ordered Ba$_{0.5}$Sr$_{0.5}$TiO$_3$ (I4mm); DFT-PBEsol; unit cell dimension a: 5.564 Å; c-axis lattice parameter: 7.961 Å; theoretical density: 5.614 g/cm^3; nearest-neighbor distance averaged over all atoms: 2.082 Å; shortest Ti–neighbor distance in the first coordination shell: 1.866 Å; maximum distance from Ti to its first-shell neighbors: 2.115 Å
Bi2ScSbSe2Te4, sheet; DFT-PBE; unit cell dimension a: 4.238 Å; unit cell dimension b: 7.421 Å; nearest-neighbor distance averaged over all atoms: 2.911 Å; thickness d from the bottommost to the topmost atom: 7.277 Å
MoSSe (P63mc), +2.4% biaxial strain in the (0001) plane; PBE+D3(BJ); unit cell dimension a: 3.287 Å; c-axis lattice parameter: 12.25 Å; theoretical density: 5.996 g/cm^3; nearest-neighbor distance averaged over all atoms: 2.461 Å; shortest Se–neighbor distance in the first coordination shell: 2.538 Å; maximum distance from Se to its first-shell neighbors: 2.538 Å
ordered K$_{0.5}$Na$_{0.5}$HTe (Pm); DFT-PBE; unit cell dimension a: 4.659 Å; unit cell dimension b: 5.412 Å; c-axis lattice parameter: 7.012 Å; theoretical density: 3.058 g/cm^3; nearest-neighbor distance averaged over all atoms: 2.157 Å; conventional-cell β: 101.3 degrees
hexagonal GeSb$_4$Te$_7$ (P$\bar{3}$m1), uniaxially strained by +1% along [0001]; rev-vdW-DF2; unit cell dimension a: 4.300 Å; c-axis lattice parameter: 23.86 Å; theoretical density: 6.316 g/cm^3; nearest-neighbor distance averaged over all atoms: 3.032 Å; shortest Sb–neighbor distance in the first coordination shell: 3.023 Å; maximum distance from Sb to its first-shell neighbors: 3.198 Å; vs observed: unstrained GeSb4Te7 (hexagonal, P-3m1): a = 4.21, c = 23.65 Å; unstrained GeSb4Te7 (trigonal, P-3m1): density 6.503 g/cm³ (calculated from lattice parameters)
ReMoO$_6$ (P4/mmm); DFT (LDA); unit cell dimension a: 5.294 Å; c-axis lattice parameter: 3.739 Å; theoretical density: 5.991 g/cm^3; maximum distance from Re to its first-shell neighbors: 1.870 Å
Ta$_2$NbGe$_3$Si$_3$ (C2); DFT-PBEsol; unit cell dimension a: 4.850 Å; unit cell dimension b: 8.414 Å; c-axis lattice parameter: 6.650 Å; theoretical density: 9.264 g/cm^3; nearest-neighbor distance averaged over all atoms: 2.598 Å; conventional-cell β: 90.15 degrees
ordered Hf$_{0.5}$Ti$_{0.5}$C (Pmmn), biaxially strained by +0.75% in the (010) plane; DFT-PBE; unit cell dimension a: 3.211 Å; unit cell dimension b: 4.512 Å; c-axis lattice parameter: 6.409 Å; theoretical density: 8.956 g/cm^3; nearest-neighbor distance averaged over all atoms: 2.228 Å; shortest C–neighbor distance in the first coordination shell: 2.205 Å
ordered Ga$_{0.75}$Al$_{0.25}$Sb (R3m), uniaxially strained by +1% along [0001]; DFT-PBE; unit cell dimension a: 4.395 Å; c-axis lattice parameter: 43.41 Å; theoretical density: 4.962 g/cm^3; nearest-neighbor distance averaged over all atoms: 2.696 Å; shortest Al–neighbor distance in the first coordination shell: 2.696 Å; maximum distance from Al to its first-shell neighbors: 2.713 Å
Pt$_5$Al$_3$ (Pbam), biaxially strained by -2.4% in the (001) plane; DFT-PBEsol; unit cell dimension a: 5.280 Å; unit cell dimension b: 10.50 Å; c-axis lattice parameter: 4.068 Å; theoretical density: 15.55 g/cm^3; nearest-neighbor distance averaged over all atoms: 2.538 Å; shortest Pt–neighbor distance in the first coordination shell: 2.473 Å; vs observed: Pt5Al3 (Ge3Rh5 type, Pbam): a = 5.417, b = 10.704, c = 3.956 Å (powder XRD with LaB6 standard, on the paper's own axes); unstrained Pt5Al3 (Pbam): density 15.342 g/cm³ (X-ray)
MoCr3O8 (Cmmm); DFT-PBE; unit cell dimension a: 6.385 Å; unit cell dimension b: 6.496 Å; c-axis lattice parameter: 5.924 Å; theoretical density: 5.135 g/cm^3; nearest-neighbor distance averaged over all atoms: 1.929 Å; shortest O–neighbor distance in the first coordination shell: 1.916 Å
Sr2Mn2O5 (Pbam), no spin; DFT-PBEsol; unit cell dimension a: 5.344 Å; unit cell dimension b: 10.49 Å; c-axis lattice parameter: 3.762 Å; theoretical density: 5.749 g/cm^3; nearest-neighbor distance averaged over all atoms: 2.012 Å; vs observed: Sr2Mn2O5 (Pbam): a = 5.523, b = 10.761, c = 3.811 Å (diffraction, on the paper's own axes)
ZrTiVN (P$\bar{6}$m2), biaxially strained by -1% in the (0001) plane; DFT-PBEsol; unit cell dimension a: 2.979 Å; c-axis lattice parameter: 14.32 Å; theoretical density: 6.159 g/cm^3; nearest-neighbor distance averaged over all atoms: 2.310 Å; shortest Zr–neighbor distance in the first coordination shell: 2.232 Å; maximum distance from Zr to its first-shell neighbors: 2.232 Å
Ta4WMo3N8 (C2/m), +1.5% biaxial strain in the (010) plane; DFT (r2SCAN); unit cell dimension a: 11.75 Å; unit cell dimension b: 5.767 Å; c-axis lattice parameter: 5.006 Å; theoretical density: 12.80 g/cm^3; nearest-neighbor distance averaged over all atoms: 2.209 Å; shortest Mo–neighbor distance in the first coordination shell: 2.218 Å
cubic BaTiO3 (Pm-3m), started as Pm-3m; DFT-PBE; unit cell dimension a: 4.029 Å; theoretical density: 5.919 g/cm^3; nearest-neighbor distance averaged over all atoms: 2.182 Å; shortest interatomic distance involving Ti: 2.015 Å; vs observed: a = 4.01 Å (cubic, above 120 C), density 6 g/cm³ (cubic perovskite)
SiO$_2$ (P6$_5$22), uniaxially strained by +0.75% along [0001]; DFT-PBEsol; unit cell dimension a: 7.314 Å; c-axis lattice parameter: 7.101 Å; theoretical density: 1.820 g/cm^3; nearest-neighbor distance averaged over all atoms: 1.612 Å; shortest O–neighbor distance in the first coordination shell: 1.612 Å; maximum distance from O to its first-shell neighbors: 1.613 Å; vs observed: unstrained SiO2 (phase not stated): density 2.6 g/cm³ (298 K)
CdAs$_2$ (I4$_1$22), biaxially strained by +3% in the (001) plane; DFT-PBEsol; unit cell dimension a: 8.182 Å; c-axis lattice parameter: 4.556 Å; theoretical density: 5.711 g/cm^3; nearest-neighbor distance averaged over all atoms: 2.541 Å; shortest Cd–neighbor distance in the first coordination shell: 2.713 Å; maximum distance from Cd to its first-shell neighbors: 2.713 Å; vs observed: unstrained CdAs2 (I4122): a = 7.954, c = 4.678 Å; unstrained CdAs2 (tetragonal, I4122): density 5.88 g/cm³
CdFeNi4O8 (F-43m); PBE+U; unit cell dimension a: 8.511 Å
In$_2$Al$_2$N$_3$P (Pmm2), uniaxially strained by -1.5% along [100]; DFT (LDA); unit cell dimension a: 3.339 Å; unit cell dimension b: 3.504 Å; c-axis lattice parameter: 9.891 Å; theoretical density: 5.117 g/cm^3; nearest-neighbor distance averaged over all atoms: 2.026 Å; shortest N–neighbor distance in the first coordination shell: 1.911 Å
ZrSi5N8 (I-4); DFT-PBE; unit cell dimension a: 6.715 Å; c-axis lattice parameter: 6.657 Å; theoretical density: 3.802 g/cm^3; nearest-neighbor distance averaged over all atoms: 1.768 Å; shortest N–neighbor distance in the first coordination shell: 1.715 Å; maximum distance from N to its first-shell neighbors: 1.826 Å
mullite-type Bi$_2$Fe$_2$Al$_2$O$_9$; PBE+U; unit cell dimension a: 7.969 Å; unit cell dimension b: 8.462 Å; c-axis lattice parameter: 5.971 Å
HfZr$_2$SnS$_8$ (C2/m); DFT-PBE; unit cell dimension a: 12.77 Å; unit cell dimension b: 7.413 Å; c-axis lattice parameter: 7.423 Å; theoretical density: 4.234 g/cm^3; nearest-neighbor distance averaged over all atoms: 2.573 Å; conventional-cell β: 124.7 degrees
HfZr3O8 (I-42m), +1.5% biaxial strain in the (001) plane; DFT-PBE; unit cell dimension a: 5.191 Å; c-axis lattice parameter: 10.48 Å; theoretical density: 6.820 g/cm^3; nearest-neighbor distance averaged over all atoms: 2.089 Å; perpendicular strain ε$_⊥$ along the (001) normal: -0.573 %
hexagonal Mo$_5$Si$_3$; DFT-PBE; unit cell dimension a: 7.291 Å; c-axis lattice parameter: 5.065 Å; theoretical density: 8.035 g/cm^3; nearest-neighbor distance averaged over all atoms: 2.515 Å; vs observed: a = 7.256, c = 4.982 Å (Mn5Si3 type, Nowotny phase), density 8.17 g/cm³ (hexagonal, stabilized by carbon)